Simulation summary

## InAlBN3 [#156], cell parameters taken from GaAlBN3
DFT (PBEsol) results
calculated E_gap: 1.5 eV

## Hf3GeO8 [Cmmm], at 12 GPa
HSE06@PBE results
calculated E_gap: 3.0 eV

## ordered Hf0.5Ti0.5S2 [#156]
PET-OMat-S+D3(BJ) (machine-learned potential) results
lowest zone-centre optic mode frequency (negative when imaginary): 22.74 1/cm

## Pb2GaNbO6 [#123]
mBJ results
remark: doubtful
effective mass of electrons: 0.54 m₀

## Li2PbPSb [#99]
PET-MAD-S 1.6 (machine-learned potential) results
compression modulus: 37 GPa

## hexagonal boron nitride, +1.6% [11-20] uniaxial strain
DFT-LDA results
average volume per atom: 9 Å³ per atom
measured: unstrained BN (P63/mmc): volume 9.04 Å³/atom (diffraction)

## B31 nickel monosilicide, 5 GPa
DFT (PBEsol) results
calculated E_gap: 0.0 eV
measured: NiSi (Pnma) at ambient pressure: band gap 0 eV (a metal, no gap)

## HfNbCN [P3m1]
DFT (PBE) results
average volume per atom: 12 Å³ per atom

## MgZr2N3Br [#123]
PET-OMAD-S (machine-learned potential) results
lowest zone-centre optic mode frequency (negative when imaginary): 53.01 1/cm

## ordered GeSe0.375Te0.625 [#8], (001) plane strained biaxially by +3%
HSE06@PBE results
calculated E_gap: 0.4 eV

## YLi2B2C [#139]
DFT (PBE) results
calculated E_gap: 0.0 eV

## AlInO3 [#161]
PET-OMat-S (machine-learned potential) results
average volume per atom: 11 Å³ per atom

## ZrTiSe4 [Cmmm]
DFT (PBE) results
ΔEf: -1.1 eV per atom

## MoWO5 [#38]
DFT (PBE) results
mean density of states in a window of roughly ±0.2 eV centred on EF: 0.328 states/eV per atom

## trinickel boride [#62], +1.2% [010] uniaxial strain
DFT (PBEsol) results
mean density of states in a window of roughly ±0.4 eV centred on EF: 0.881 states/eV per atom
energy difference ΔE with respect to the unstrained lattice: 0.903 meV/atom
σ_uniaxial (tensile > 0): 2.567 GPa

## TiGeSi2O8 [#71], (100) plane strained biaxially by +1%
r2SCAN meta-GGA results
cell parameter a: 5.560 Å
lattice parameter b: 6.182 Å
unit-cell edge length c: 6.260 Å
ρ: 4.702 g/cm3
average nearest-neighbor distance: 1.818 Å
min. O–1NN distance: 1.789 Å

## ordered CuIn0.5Al0.5S2 [#164]
DFT (PBE) results
elastic modulus C13: 45.52 GPa
elastic modulus C33: 238.9 GPa
elastic modulus C44: 5.51 GPa
Voigt-Reuss-Hill Poisson ratio ν_VRH: 0.372

## NaAlTe2 [I4/mcm]
PET-OMAD-S+D3(BJ) (machine-learned potential) results
GH: 14.47 GPa
Hill-averaged Young's modulus: 37.60 GPa
elastic modulus C11: 40.76 GPa
elastic modulus C12: 29.70 GPa
elastic modulus C13: 14.89 GPa
elastic modulus C33: 84.73 GPa

## TiCrAlC [P-3m1], +1% biaxial strain in the (0001) plane
DFT (PBE) results
mean density of states in a window of roughly ±0.2 eV centred on EF: 0.472 states/eV per atom
energy difference ΔE with respect to the unstrained lattice: 2.589 meV/atom
average in-plane stress (tensile positive): 3.280 GPa

## Pb2PNbO6 [#25], cell parameters taken from Pb2AsNbO6
B3LYP results
calculated direct band gap: 2.366 eV

## ordered Al0.75In0.25 [#221]
DFT (PBE) results
average volume per atom: 19 Å³ per atom

## ordered Hf0.5Ti0.5O2 [#12]
DFT (PBEsol) results
cell parameter a: 12.64 Å
lattice parameter b: 3.863 Å
unit-cell edge length c: 6.738 Å
ρ: 6.127 g/cm3
average nearest-neighbor distance: 1.904 Å
β angle of the conventional unit cell: 107.0 deg
measured: Hf0.5Ti0.5O2 (Pbcn): density 7.21 g/cm³

## ordered Si0.5Sn0.5 [#160], (0001) plane strained biaxially by -1%
PET-OMat-S (machine-learned potential) results
energy difference ΔE with respect to the unstrained lattice: 2.166 meV/atom
average in-plane stress (tensile positive): -1.280 GPa

## ordered Sc0.375Al0.625N [#8]
DFT (PBEsol) results
directional harmonic mean hole mass ⟨1/mh*⟩⁻¹: 2.857 m₀